According to HSE03, In2Al2N3P (space group Cm) has a calculated band-gap energy of 0.40 eV.

According to DFT-HSE06, 6R-lead iodide (space group R-3m) has a calculated band-gap energy of 2.96 eV. In experiments on PbI2 (P-3m1), the band gap is 2.55 eV (a direct gap, at about 4 K, from the exciton series).

At the DFT-HSE06 level, α-V2O5 (space group Pmmn) shows a calculated band-gap energy of 3.39 eV. Experiment gives V2O5 (Pmmn) an optical gap of 2.11 eV (orthorhombic Pmmn, powder, 300 K, UV-vis diffuse reflectance).

According to M06-SX, LaYV2O8 (space group I-4m2) has a calculated band-gap energy of 5.22 eV.

At the DFT-HSE06 level, SrCaAl4O8 (space group Pm) shows a calculated band-gap energy of 6.65 eV.

According to DFT-HSE06, TaWMoAs3 (space group R3) has a calculated band-gap energy of 0.00 eV.

According to DFT-PBEsol, RbKO6 (space group C2/m) has a calculated band-gap energy of 0.00 eV.

At the DFT-HSE06 level, AuSbO2 (space group P21/m) (remark: doubtful: it relaxed to a cell whose proportions differ from the given one's by over 8%) shows a calculated band-gap energy of 2.50 eV.

At the DFT-HSE06 level, TiSi2C3 (space group P3m1) (-1% uniaxial strain along [0001]) shows a calculated band-gap energy of 2.08 eV.

At the DFT-r2SCAN level, ZrRuRhZn (space group Pmmm) shows a calculated band-gap energy of 0.00 eV.

According to r²SCAN50, half-Heusler ScNiSb has a calculated band-gap energy of 2.01 eV. When it is measured, the band gap is 0.38 eV (Arrhenius fit of resistivity).

At the HSE06+D3(BJ) level, antimony trioxide (Sb2O3) (space group P21/c) ((010)-plane biaxial strain: -3.6%) (remark: doubtful: it relaxed to a cell whose proportions differ from the given one's by over 8%) shows a calculated band-gap energy of 3.23 eV. Measurements on unstrained Sb2O3 (phase not stated) find a band gap of 4.2 eV.

At the r²SCAN+SOC level, Cs3Au2I (space group Immm) (uniaxial strain ε = -1% along [001]) shows a calculated band-gap energy of 3.02 eV.

At the DFT-HSE06 level, FrBrCl (space group C2/m) shows a calculated band-gap energy of 3.36 eV.

At the HSE06+D3 level, TaO2H (space group R3m) shows a calculated band-gap energy of 4.64 eV.

According to TM, K2HSI (space group P21/m) has a calculated band-gap energy of 3.70 eV.

According to DFT-HSE06, RbNaCdSnCl6 (space group R3) has a calculated band-gap energy of 3.35 eV.

According to evGW0@r²SCAN, Sn2HfSiO6 (space group R3) ((0001)-plane biaxial strain: -1%) has a calculated band-gap energy of 3.33 eV.

According to HSEsol, RaMgPH (space group P3m1) (-0.5% biaxial strain in the (0001) plane) has a calculated band-gap energy of 2.62 eV.

At the DFT-HSE06 level, MgIrGa (space group I4mm) (+2% biaxial strain in the (001) plane) shows a calculated band-gap energy of 0.00 eV.

According to r²SCANh, AlGa3Sb2As2 (space group P3m1) (under an applied pressure of 4 GPa) has a calculated band-gap energy of 0.53 eV.

At the DFT-HSE06 level, In4Ga2N5As (space group P3m1) shows a calculated band-gap energy of 0.00 eV.

According to DFT-HSE06, Ti3MoIr2 (space group Cmmm) ((001)-plane biaxial strain: +0.5%) has a calculated band-gap energy of 0.00 eV.

At the PBEsol+DMFT level, CrIr2 (space group Fmmm) shows a calculated band-gap energy of 0.00 eV.

At the rSCAN level, GeSi3C3Sn (space group Cm) ((010)-plane biaxial strain: +0.5%) shows a calculated band-gap energy of 0.23 eV.

According to DFT-HSE06, Y4MoAl3 (space group I4/mmm) has a calculated band-gap energy of 0.00 eV.

According to rVV10, Ti3Cu2 (space group I4/mmm) has a calculated band-gap energy of 0.00 eV.

At the r²SCAN+rVV10 level, In2Ga2PSb3 (space group P3m1) (uniaxial strain ε = +1.6% along [0001]) shows a calculated band-gap energy of 0.00 eV.

At the r²SCANh level, KTlGeCl6 (space group F-43m) shows a calculated band-gap energy of 3.14 eV.

According to DFT (LDA), PdCu3 (space group P63/mmc) has a calculated band-gap energy of 0.00 eV. When PdCu3 (Fm-3m) is measured, the band gap is 0 eV (a metal, no gap).

According to PBEsol+DMFT, NbPt (space group P4/nmm) has a calculated band-gap energy of 0.00 eV. In the lab, NbPt (phase not stated) shows a band gap of 0 eV (a metal, no gap).

At the DFT-HSE06 level, Th3P4-type hafnium(IV) nitride (uniaxial strain ε = +1.5% along [110]) shows a calculated band-gap energy of 1.92 eV. In the lab, unstrained Hf3N4 (I-43d) shows a band gap of 2.05 eV (soft X-ray absorption and emission spectroscopy).